According to HSE06, the Pd₂NiAu₃Sn₆(100) surface in C2/m, #12 (10.8 Å thin film) (remark: doubtful: it includes the strain energy of another functional's geometry) has a surface energy of 0.8 J/m².
At the MVS level, ScAu₈Ag₂ in C2/m, #12 shows a density of states within about 0.4 eV of the Fermi level of 0.273 states/eV per atom.
According to HSE06, the CaHfIr(100) surface in P4/nmm, #129 (6.7 Å thin film) has a work function of 3.4 eV.
According to PET-MAD-S 1.6 (machine-learned potential), a substitutional Sr impurity at the Rh site in L12 TiRh₃ (on 1 of 24 sublattice sites) has a substitution energy of 3.3 eV.
According to MACE-MPA-0 (machine-learned potential), neutral Cu on the Zn site (site 3 of 3) in Cu₆Zn₆In in C2/m, #12 (relative to the pure elements, supercell of 26 atoms) has a formation energy of 0.2 eV.
When bulk CaNi2 (Fd-3m) is measured, the band gap is 0 eV (a metal, no gap). According to HSE06, the CaNi₂(101̄0) surface in P6₃/mmc, #194 (13.0 Å thin film) has a calculated band gap of 0.0 eV.
At the HSE06 level, the Ti₂Cr(101) surface in I4/mmm, #139 (14.5 Å thin film) shows a density of states within about 0.2 eV of the Fermi level of 0.872 states/eV per atom.
According to vdW-DF3-opt2, the NbVC(010) surface in Pnma, #62 (8.9 Å thin film) (remark: doubtful: it includes the strain energy of another functional's geometry) has a surface energy of 3.3 J/m².
According to r²SCAN, Ru substituting for Fe (site 1 of 3) in Fe4OF7 in Imm2 (1 in 12) (remark: doubtful: it includes the strain energy of another functional's geometry) has a substitution energy of 3.3 eV.
At the r²SCAN level, neutral interstitial C in ZrNiSi in Imm2, #44 (24-atom host supercell) shows a largest shift of a host atom of 0.172 Å.
According to PBEsol, neutral Ti on the Cu site in Hf₂TiCu₄Si₄ in C2/m, #12 (33-atom host supercell) has a density of states within about 0.4 eV of the Fermi level of 0.452 states/eV per atom.
According to HSE06, the FePt₃Ga(010) surface in C2/c, #15 (21.7 Å thin film) has a work function of 5.1 eV.
According to PET-OMAD-S (machine-learned potential), the neutral Ta vacancy (site 2 of 2) in ordered Ta₂W₀.₅Mo₂.₅ in P4/mmm, #123 (relative to the pure elements, supercell of 40 atoms) has a formation energy of 4.8 eV.
According to DD-RSH-CAM, ordered Cs₀.₅K₀.₅MgSb in P4mm, #99 has a calculated band gap of 1.9 eV.
At the PBEsol level, WMoIrAg in Pmm2, #25 (remark: without LO-TO splitting) shows a highest zone-center phonon frequency of 228 cm⁻¹.
Measurements on TeO3 (R-3c) find a band gap of 3.25 eV (VF3-type rhombohedral (phase I, beta-TeO3), powder). According to DD-r2SCANH, β-TeO₃ has a calculated widest gap near the Fermi level of 3.636 eV and a calculated gap between filled and empty levels of 3.636 eV.
At the MACE-MPA-0 (machine-learned potential) level, RuRhCrFeP₄ in Pm, #6 shows a volume of 13 Å³ per atom.
At the HSE06 level, a substitutional Cd impurity at the Al site (site 1 of 3) in FeAl₆ in Cmcm, #63 (on 1 of 24 sublattice sites) shows a substitution energy of 0.8 eV.
At the PBEsol level, the Mn₂ZnC(101̄0) surface in P6₃/mmc, #194 (4.9 Å thin film) shows a calculated band gap of 0.0 eV.
At the PBEsol+SOC level, the MoCr(010) surface in Cmmm, #65 (6.4 Å thin film) (remark: doubtful) shows a density of states within about 0.2 eV of the Fermi level of 1.124 states/eV per atom, a largest spin moment on one atom of 1.113 μB and a largest orbital moment on one atom, in size of 0.016 μB.
According to vdW-DF3-opt2, Ca₅Ga in P4/mmm, #123 has a density of states within about 0.2 eV of the Fermi level of 1.004 states/eV per atom.
At the PBEsol level, the neutral Sc vacancy in Sc₂HfN₃ in P3̄m1, #164 (24-atom host supercell) shows a density of states within about 0.4 eV of the Fermi level of 0.099 states/eV per atom.
According to r²SCAN, CaPd₄Ga₆ in P6̄m2, #187 has a lattice constant a of 7.367 Å and a lattice constant c of 3.980 Å.
According to SG4, ordered Cd₀.₅Hg₀.₅S₀.₅Se₀.₅ in P3m1, #156 has a formation energy of -0.3 eV per atom.
According to PET-OMat-S+D3(BJ) (machine-learned potential), SiTeS in C2 has a shear modulus (Hill average) of 8.77 GPa, a Young's modulus (Hill average) of 21.80 GPa and a Poisson's ratio (Hill average) of 0.243.
At the SevenNet-0 (machine-learned potential) level, AgBi₂F₈ in C2/m, #12 shows a shear modulus (Hill average) of 16.22 GPa, a Young's modulus (Hill average) of 41.95 GPa, a Poisson's ratio (Hill average) of 0.293, a longitudinal speed of sound in a polycrystal of 2.813 km/s, a transverse speed of sound in a polycrystal of 1.522 km/s and an elastic Debye temperature of 206.8 K.
At the HSE06 level, a film with its surfaces parallel to the (100) planes of Sc₆CN₂ (≈14-Å-thick layer with the outermost Sc substituted by Al, indices in the ordered crystal's lattice basis) shows a work function of 4.1 eV.
At the r²SCAN level, the BaIrO₅(001) surface in P1̄, #2 (13.2 Å thin film) shows a mean distance to the nearest neighbour of 1.954 Å, a distance between the film's outermost nuclei of 11.55 Å and a shortest distance between two atoms of 1.792 Å.
According to HSE06, the Ru₆Pt(100) surface in C2/m, #12 (4.4 Å thin film) has a work function of 4.7 eV.
At the HSE06 level, the LaIr₄B₄(001) surface in P4₂/n, #86 (5.9 Å thin film) shows a calculated band gap of 0.0 eV.
At the BEEF-vdW level, the neutral Ta vacancy in ScTaFe₄ in F4̄3m, #216 (24-atom host supercell) shows a density of states within about 0.4 eV of the Fermi level of 0.924 states/eV per atom, a spin polarisation near the Fermi level of -9.65 %, a net spin moment of the cell of 25.21 μB and a largest spin moment on one atom of 1.950 μB.
At the HSE06 level, Ti substituting for Al (site 1 of 2) in Ba2AlTaO6 in R-3m (1 in 4) shows a calculated widest gap near the Fermi level of 3.313 eV, a calculated gap between filled and empty levels of 0.000 eV, a net spin moment of the cell of 1 μB and a largest spin moment on one atom of 0.646 μB.